DFT results

Q: What does HSE06@PBE give for monoclinic HgCdMg2Te4 (Cm) ((010) biaxial strain, ε = +2%)?
A: The calculated minimum direct energy gap is 1.428 eV.

Measurements on SiC (P63mc) find a band gap of 2.86 eV (6H, 298 K, indirect).
Q: What does HSE06@PBE give for moissanite-6H (SiC)?
A: The calculated electronic band gap is 2.97 eV.

Task: estimate the r2SCAN+SOC result for B2 IrAl (Pm-3m) (using the AlCu cell parameters) (remark: doubtful).
Answer: density of electronic states g(E) within roughly 0.2 eV on either side of the Fermi level 0.201 states/eV per atom

As measured, PdSe2 (layered pentagonal, Pbca) has a band gap of 0.49 eV (300 K, photoconductor spectral response).
Task: estimate the HSE03 result for cubic PdSe2 (Pa-3).
Answer: calculated electronic band gap 0.00 eV

Q: What does CHGNet 0.3.0 (machine-learned potential) give for Eu2STe (P4/mmm)?
A: The V/N is 30.9 A^3/atom.

Q: What does DFT (PBE) give for orthorhombic TiHfO2S2 (Cmmm)?
A: The V/N is 15.7 A^3/atom.

Task: estimate the DFT (PBEsol) result for tetragonal Nb3SnPb2O9 (P4/mmm).
Answer: formation energy per atom -2.05 eV atom⁻¹

Task: estimate the PBE+U result for orthorhombic NiScF5 (Cmcm).
Answer: formation energy per atom -3.35 eV atom⁻¹

Task: estimate the DFT-LDA result for rhombohedral In3Te4 (R-3m).
Answer: density of electronic states g(E) within roughly 0.2 eV on either side of the Fermi level 0.248 states/eV per atom

Q: What does MACE-MPA-0 (machine-learned potential) give for monoclinic Ni6CoIrSi8 (Pm)?
A: The bulk modulus B is 172 GPa.

When TiN (Fm-3m) is measured, the shear modulus is 192 GPa (cubic), the Young's modulus is 350 GPa, the C11 is 625 GPa (cubic) and the C12 is 165 GPa (cubic).
Task: estimate the DFT (PBEsol) result for rock-salt TiN.
Answer: density of electronic states g(E) within roughly 0.2 eV on either side of the Fermi level 0.400 states/eV per atom, average electron speed at the Fermi level 7.373 10⁵ m/s, VRH shear modulus G 200.3 GPa, VRH Young's modulus 492.1 GPa, C11 642.9 GPa and C12 131.6 GPa

Task: estimate the DFT (PBE) result for trigonal Sn2AuAg2Cu (P-3m1).
Answer: V/N 19.7 A^3/atom

Q: What does LAK give for trigonal GeSi4C (P3m1)?
A: The density of electronic states g(E) within roughly 0.2 eV on either side of the Fermi level is 0.028 states/eV per atom.

When unstrained HgIn2Se4 (I-4) is measured, the volume is 28.00 Å³/atom (diffraction).
Q: What does DFT (PBE) give for HgIn2Se4 (I-4) (-1.5% biaxial strain in the (001) plane)?
A: The V/N is 30.1 A^3/atom.

Experimentally, unstrained ScAlO3 (Pnma) has a volume of 9.30 Å³/atom (293 K, diffraction).
Task: estimate the MACE-MPA-0 (machine-learned potential) result for ScAlO3 (C2/m) (-1.6% biaxial strain in the (001) plane).
Answer: V/N 11.3 A^3/atom

Q: What does optB88-vdW give for CLYC (YLiCs2Cl6) ([110] axis strained uniaxially by +2%) (remark: doubtful)?
A: The directional harmonic mean hole mass ⟨1/m_h*⟩⁻¹ is 1.582 m₀.